Computed values

We ran PBE on Cs2Ag2SnTe4 [P42/mcm] and found that its density is 5.04 g/cc, its signed distance to the hull of all other phases (positive above) is 31 meV per atom and its atomisation energy per atom is 2.65 eV/atom.
We ran r2SCAN on hexagonal PuH3 [P63/mmc] and found that its net spin moment is 0.00 Bohr magnetons per atom.
When W2CoBeSi2 [Ama2] is calculated with r2SCAN, the bulk modulus K is 276 GPa.
When orthorhombic Nb2WOs5 [Cmmm] is calculated with r2SCAN, the net spin moment is 0.00 Bohr magnetons per atom.
When cubic CdPo [F-43m] is calculated with r²SCAN+rVV10, the volume is 37.7 Å3/atom. In experiments on CdPo (F-43m), the volume is 37.01 Å³/atom (diffraction).
When cubic SrF2 is calculated with r²SCAN0, the computed min. direct gap is 10.31 eV, the density is 4.35 g/cc and the signed distance to the hull of all other phases (positive above) is -963 meV per atom. When it is measured, the density is 4.24 g/cm³ (293 K).
We ran r2SCAN on hexagonal TmAlCO [P63mc] and found that its density is 7.23 g/cc and its signed distance to the hull of all other phases (positive above) is 14 meV per atom.
We ran r²SCAN+rVV10 on monoclinic Sc4N2S3 [C2/m] and found that its volume is 17.3 Å3/atom.
We ran r2SCAN on orthorhombic EuRhIr [Imma] and found that its volume is 18.3 Å3/atom.
We ran HSEsol on monoclinic BaSbCl [P21/m] (spin-paired calculation) and found that its volume is 30.7 Å3/atom.
We ran PBEsol+DMFT at 1200 K on LiMnVCl6 [P312] (double counting: following, kelvin: 1200) and found that its spectral weight on magnetic ions normalised to the total at the poorer edge of the DMFT energy gap, assigned 0 if there is no gap or a broad band sets it is 73 %.
We ran r2SCAN on MgNiP [F-43m] and found that its ΔHf is -0.48 eV/atom.
We ran r2SCAN on half-Heusler ZrRuSb and found that its bulk modulus K is 148 GPa.
We ran HSE06 on monoclinic La2I5Br [Pm] and found that its computed electronic band gap is 3.33 eV.
When tetragonal EuWON2 [P4/mmm] is calculated with r2SCAN, the shear modulus of elasticity is 137 GPa and the E-modulus is 348 GPa.
When Cs2ZnMnO4 [Pc] is calculated with r²SCAN+U, the computed electronic band gap is 0.51 eV.